Simulation summary

BaPdAgGa [R3m]
functional: GGA-PBEsol
volume per atom: 24.2 A^3/atom

TaNiAl2 [P4/mmm]
functional: HISS
volume per atom: 14.0 A^3/atom

gittinsite (CaZrSi2O7)
functional: r²SCAN
volume per atom: 12.4 A^3/atom
experimental value: volume 12.38 Å³/atom (diffraction)

SrCaPt3Zn [R3m]
functional: AM05
volume per atom: 18.7 A^3/atom

As2Se3 [P-3m1]
functional: r2SCAN+D3(BJ)
volume per atom: 23.3 A^3/atom
experimental value: As2Se3 (P21/c): volume 25.62 Å³/atom (diffraction)

Al3Ni2 [Immm], +2% isotropic strain within the (100) plane
functional: r²SCAN
volume per atom: 13.3 A^3/atom

Mg5Y [P2/m]
functional: PBEsol+U
volume per atom: 24.0 A^3/atom

Ga3Al2N2As3 [R3m]
functional: GGA-PBEsol
volume per atom: 17.9 A^3/atom

MgHfSb [P4/nmm]
functional: r²SCAN
volume per atom: 22.7 A^3/atom

VPd5Zn [P4/mmm]
functional: r²SCAN
volume per atom: 15.1 A^3/atom

ordered HgS0.25Se0.75 [Cm]
functional: HSE
volume per atom: 28.6 A^3/atom

Rb2ZrClI3Br2 [Cm]
functional: HSE
volume per atom: 41.0 A^3/atom

CsRbTe [P4/nmm], +3% biaxial strain in the (001) plane
functional: r²SCAN
volume per atom: 57.8 A^3/atom

LaFBr2 [P63/mmc]
functional: BEEF-vdW
volume per atom: 29.1 A^3/atom

Au2Cd3 [P-3m1]
functional: r²SCAN
volume per atom: 21.2 A^3/atom

Li2SnSSe2 [Imm2]
functional: PET-OMat-S (machine-learned potential)
volume per atom: 24.9 A^3/atom

NbNiSi [P63mc]
functional: r²SCAN
volume per atom: 13.7 A^3/atom

Pb2GeTe2F2 [P-4m2]
functional: BLYP
volume per atom: 28.5 A^3/atom

SrAg [Pm-3m]
functional: HSE
volume per atom: 30.9 A^3/atom
experimental value: SrAg (Pnma): volume 31.64 Å³/atom (diffraction)

FrLiZnTeSe [C2221]
functional: PET-MAD-S 1.6+D3(BJ) (machine-learned potential)
volume per atom: 29.3 A^3/atom

PbCdS2 [Amm2]
functional: rVV10
volume per atom: 24.8 A^3/atom

K2Tl3InCl6 [C2]
functional: r²SCAN
volume per atom: 32.5 A^3/atom

WRh6Sn [P4/mmm]
functional: r²SCAN
volume per atom: 14.6 A^3/atom

AuIn2 [I4/mcm]
functional: r²SCAN
volume per atom: 22.2 A^3/atom
experimental value: AuIn2 (Fm-3m): volume 22.91 Å³/atom (diffraction)

GdAuF6 [R-3]
functional: GGA-PBEsol
remark: doubtful
volume per atom: 18.1 A^3/atom

Rb2AuCuSe2 [C2/m], +2% [001] uniaxial strain
functional: GGA-PBEsol
volume per atom: 33.8 A^3/atom

SrAl2Te4 [I422]
functional: r²SCAN
volume per atom: 33.9 A^3/atom

BaGaAlSe4 [P4/nbm], -1.5% isotropic strain within the (001) plane
functional: r²SCAN
volume per atom: 28.6 A^3/atom

CsNaSeF6 [P312], -2% isotropic strain within the (0001) plane
functional: PET-MAD-S 1.6 (machine-learned potential)
volume per atom: 19.7 A^3/atom

VN [P-62m]
functional: GFN1-xTB (tight binding)
volume per atom: 8.4 A^3/atom
experimental value: VN (Fm-3m): volume 8.77 Å³/atom (diffraction)

Pb2TiNbO6 [P4/mmm], -1% isotropic strain within the (001) plane
functional: SCAN+rVV10
volume per atom: 12.5 A^3/atom

Pd2CuAl3 [P-3m1]
functional: GGA-PBEsol
volume per atom: 13.7 A^3/atom